crystal  space group  case  method  remark  result  observed
KCdAs  P4/nmm  -  GW (G0W0@HSE06)  -  calculated minimum vertical band gap 1.012 eV  -
GeSi₃  I4̄2d  -  r2SCAN meta-GGA  -  a 5.494 Å; unit-cell parameter c 10.99 Å; density 3.143 g/cm3; mean nearest-neighbor separation 2.368 Å  -
ZnHfO3  R-3  -  r2SCAN meta-GGA  -  wavenumber of the lowest-lying optical phonon at the Brillouin zone centre (negative if imaginary) 110.0 cm^-1; average ε∞ 4.328; direction-averaged n(0) 2.080; linear birefringence (e-ray index minus o-ray index) -0.121  -
rock-salt NaBr  Fm3̄m  at a pressure of 3 GPa  GGA-PBEsol  without LO-TO splitting  highest optical phonon frequency at Γ 176 cm^-1  NaBr (Fm-3m): highest zone-centre phonon 135 cm⁻¹ (film, far-infrared transmission)